With HSE06 hybrid DFT, we obtain for L10 AuFe a total magnetic moment per atom of 1.62 μ_B/atom. Calculations on CrGa2 (P6/mmm) with PET-OMat-S (machine-learned potential) yield a c11 of 86.53 GPa, a c12 of 105.0 GPa, a c13 of 40.23 GPa, a c33 of 110.1 GPa and a c44 of 27.79 GPa. Experiment gives C18Br6 (Fdd2) at ambient pressure a volume of 19.28 Å³/atom (150 K, diffraction). With r²SCAN+D3(BJ), we obtain for C18Br6 (Fdd2) (at 3 GPa) a V/N of 16.5 Å³/atom. Calculations on AsS3Sb3 (R-3m) with SCAN+rVV10 yield an electronic density of states near the Fermi level (within about 0.4 eV) of 0.094 states/eV per atom. With r2SCAN meta-GGA, we obtain for GeO8Pb3 (P2) (-1.5% (001) biaxial strain) a lattice parameter along the a axis of 4.787 Å, a b of 5.759 Å, a c lattice constant of 5.386 Å, a calculated density of 9.204 g/cm^3, an average nearest-neighbor distance of 1.993 Å and a shortest center-to-vertex distance in the O coordination polyhedron of 1.872 Å. With PET-OMat-S (machine-learned potential), we obtain for Ba2GaMg4Sn3 (P-4m2) (under uniaxial strain of +1.5% in the [001] direction) an E(ε) − E(0) of 0.926 meV/atom and a uniaxial normal stress (compression negative) of 0.712 GPa. With rVV10, we obtain for C7H8O2Te (P-1) a Hill-averaged shear modulus G_H of 5.59 GPa, an aggregate Young's modulus Y (VRH) of 14.62 GPa and a ν (Hill average) of 0.307. Calculations on Co6FePd (Cmmm) with HSE03 yield an electronic density of states near the Fermi level (within about 0.2 eV) of 0.351 states/eV per atom, a spin polarisation in the vicinity of the Fermi level of -35.55 % and a max. atomic spin moment m_s of 3.368 Bohr magnetons.